With r2SCAN meta-GGA, we obtain for Pd7SnSb2 (I4/mmm) a density of 10.25 g/cm³, an energy above competing phases of 30 meV/atom, a cohesive energy of 4.15 eV/atom and a states at Fermi level of 0.27 per eV per atom.
With r2SCAN meta-GGA, we obtain for pyroxene-type BiGaO3 a density of 7.79 g/cm³, an energy above competing phases of 16 meV/atom and a cohesive energy of 4.41 eV/atom.
With r2SCAN meta-GGA, we obtain for Mg5HgO6 (C2/m, monoclinic) an energy of formation of -2.45 eV per atom.
With r2SCAN+rVV10, we obtain for TlAgTe (Pnma, orthorhombic) a volume of 27.7 Å³ per atom. In experiments on it, the volume is 27.44 Å³/atom (diffraction).
With r2SCAN meta-GGA, we obtain for Hf8Ti2FeSb5 (I422, tetragonal) (remark: the magnetic order is undecided) a net moment of 0.13 μB per atom.
With r2SCAN+rVV10, we obtain for SnSi3(113) (P-4m2, tetragonal) a surface energy of 1.23 J/m².
Calculations on CaSnN2(110) (Pna21, orthorhombic) with r2SCAN+rVV10 yield a surface energy of 1.48 J/m².
Calculations on Ni3RhGe4(012) (P21/m, monoclinic) with RPBE yield an adsorption energy of H by RPBE of -0.05 eV.
With PBE0, we obtain for Ca7Mg4PtO12 (P3m1) a density of 4.39 g/cm³ and an energy above competing phases of 154 meV/atom.
With r2SCAN+rVV10, we obtain for LiMgPdGa(331) (F-43m, cubic) (remark: perhaps lowered by a distortion) a surface energy of 0.99 J/m².
Calculations on the (101) surface of VO (Pmmn) with r2SCAN+U+rVV10 yield a surface energy of 1.63 J/m².
Calculations on ScAsO4(001) (I41/a, tetragonal) with r2SCAN+rVV10 yield an ionization potential of 8.14 eV.
With r2SCAN meta-GGA, we obtain for SrRh4Ge6 (I-42m) a density of 7.89 g/cm³, an energy above competing phases of 35 meV/atom, a cohesive energy of 4.81 eV/atom and a states at Fermi level of 0.20 per eV per atom.
Calculations on MgCdTe2 (I-42d, tetragonal) with r2SCAN+rVV10 yield a volume of 34.0 Å³ per atom.
Calculations on NbSeS(0001) (P-3m1, trigonal) with r2SCAN+D4 yield a work function of 5.64 eV.
Calculations on Ta2OsAl3 (P63/mmc, hexagonal) with r2SCAN meta-GGA yield a root-mean-square Fermi velocity of 3.59 10⁵ m/s, a plasma frequency along a of 3.44 eV, a plasma frequency along b of 3.44 eV and a plasma frequency along c of 3.58 eV.
With r2SCAN meta-GGA, we obtain for a neutral missing Nb atom (v_Nb) in PrNb2Ir2 (I4/mmm, tetragonal) (remark: 4f moments left out) a change of the net moment by a vacancy of 0.00 μB.
With r2SCAN+rVV10, we obtain for AuSn3Se2 (I4/mmm, tetragonal) an energy of the cheapest swap of two unlike atoms of 1.01 eV.
With r2SCAN, against HSE06's band edges, we obtain for Y on Ti's site in Sr4Ti3O10 (I4/mmm) a defect's donor level, below the conduction-band bottom of 2.63 eV, a defect's acceptor level, above the valence-band top of 0.73 eV and a defect's deepest level, from the nearer band edge of 0.73 eV.
Calculations on H at an interstitial site (H_i) in Ca2SnO4 (Pbam, orthorhombic) with r2SCAN meta-GGA yield a binding energy of one added H atom of -1.89 eV, a volume that one added H atom takes up of 10.5 Å³ and a change of the cell's net moment with one H atom added of 1 μB.
Calculations on Zn7Be8IrS16 (P1) with r2SCAN meta-GGA yield a density of 3.76 g/cm³, an energy above competing phases of 131 meV/atom and a cohesive energy of 3.90 eV/atom.
With r2SCAN meta-GGA, we obtain for Ba3SrNb2O9 (P-3m1, trigonal) a net moment of 0.00 μB per atom.
With band alignment in G0W0 (on r2SCAN's bands), we obtain for the (100) surface of TlMgF3 (Pm-3m) an ionisation energy by G0W0 at the most stable face of 7.87 eV and an electron affinity by G0W0 of 0.84 eV.
With r2SCAN meta-GGA, we obtain for NaLi2In6 (Immm, orthorhombic) a density of 5.58 g/cm³, an energy above competing phases of 19 meV/atom, a cohesive energy of 2.32 eV/atom and a states at Fermi level of 0.25 per eV per atom.